[VASP (PBEsol)] zinc-doped GaSb with a dopant concentration of 10^19 cm⁻³, grown at 450 °C and anion share 0.5 (remark: in holes, at the solubility limit): log10 of the doping limit per cm³ = 20.52
[r²SCAN+rVV10] TiAsTe (Immm): net magnetic moment = 0.00 μB per atom
[HSE06, with the vacuum from r²SCAN+rVV10] Cu2PbS4Si(110) (Pmn21), against: CdTe: ionisation energy by HSE06 = 4.95 eV, electron affinity by HSE06 = 2.80 eV
[r2SCAN] HN2Ti6(11-22) (P-31m): surface energy = 2.25 J/m²
[r²SCAN+rVV10] NdTe4Tl (P4/nbm): density = 7.00 g/cm³, energy above competing phases = 13 meV/atom
[r2SCAN] Ac2B4CoRu3 (C2): density = 9.39 g/cm³, energy above competing phases = 13 meV/atom, cohesive energy = 6.01 eV/atom, states at Fermi level = 0.31 per eV per atom
[r2SCAN] La2ZrSe5 (Pnma): density = 6.28 g/cm³, energy above competing phases = -22 meV/atom, cohesive energy = 5.35 eV/atom
[r2SCAN] FeNdSi (P4/nmm), non-spin-polarized: formation energy = -0.43 eV per atom
[r2SCAN] Ru2Th (Fd-3m) (remark: the magnetic order is undecided): net magnetic moment = 0.15 μB per atom
[r²SCAN+rVV10] Cl2NbS2 (P-1): net magnetic moment = 0.00 μB per atom
[r2SCAN] Pd3Te2 (R32): formation energy = -0.40 eV per atom
[r2SCAN] CdGeS4Sr (Ama2): calculated band gap = 2.72 eV [experiment: band gap = 2.6 eV (orthorhombic)]
[PBE] Ba3LaBi3 (R3c), no spin: density = 6.74 g/cm³, cohesive energy = 3.51 eV/atom
[DD-r²SCANH with spin-orbit coupling] ILaO (P4/nmm): calculated band gap = 5.17 eV [experiment: band gap = 4.82 eV (powder, diffuse reflectance)]
[PBEsol] CaHO4P (Cc): calculated least direct gap = 5.83 eV
[LDA against the same mixture] Rh3Ti6Y (Cmcm), compare: mixture: energy in LDA above the mixture of its competing phases = 31 meV per atom
[r2SCAN] NaCl-type CaSe: net magnetic moment = 0.00 μB per atom
[r²SCAN+rVV10] Cs2CdBr6 (P2/m): formation energy = -1.29 eV per atom
[r²SCAN+rVV10] Br2O2U (Cmce): volume = 27.4 Å³ per atom
[r²SCAN+U] orthorhombic Ag2CrO4: density = 5.74 g/cm³, energy above competing phases = -52 meV/atom [experiment: density = 5.625 g/cm³ (298 K)]
[VASP (PBEsol, Makov-Payne)] three-coordinate fluorine with a neighboring silicon atom in HfO2 at a relative chemical potential Δμ(O) of −3 eV (remark: Fermi level 2 eV below the conduction edge): formation energy = 0.828 eV
[r2SCAN] Nb2O9Rb8 (P-1): volume = 22.8 Å³ per atom
[the free ion's multiplets] GaIrU (P-62m): free f ion's effective moment at 300 K = 3.7 μB
[HSE06] marcasite-type OsP2: bulk modulus in HSE06 = 237 GPa, shear modulus in HSE06 = 179 GPa, Young's modulus in HSE06 = 430 GPa
[r2SCAN] Ac3Li2Rh7(0001) (P63/mmc): surface energy = 1.08 J/m²
[r2SCAN] Hf3Te2 (I4/mmm): formation energy = -0.70 eV per atom
[r²SCAN hyperfine tensors] NV⁻ in strained 3C-SiC (ε = (+1, +1, +1)%, [¹³C] = 3.55%, [²⁹Si] = 0.5%): nuclear memories per centre = 0.549
[our DFT code (r²SCAN)] (Mg, In)-codoped CuGaO2 (10^20.5 and 10^20.5 cm⁻³, respectively) grown with copper share 1 and anion share 0.55 at 1100 °C (remark: a lower limit): log10 of the solubility per cm³ = 21.50
[r2SCAN] ScMg2 (P63/mmc): volume = 23.7 Å³ per atom
[r2SCAN] BNa3O3 (P63/m): net magnetic moment = 0.00 μB per atom
[TASK] rutile F2Mg: calculated excess of the least direct gap over the band gap in TASK = 0.00 eV
[r2SCAN] Cu: the Cu(111) surface with 3 O added, structure f0ddbc: energy from the start = -3.41 eV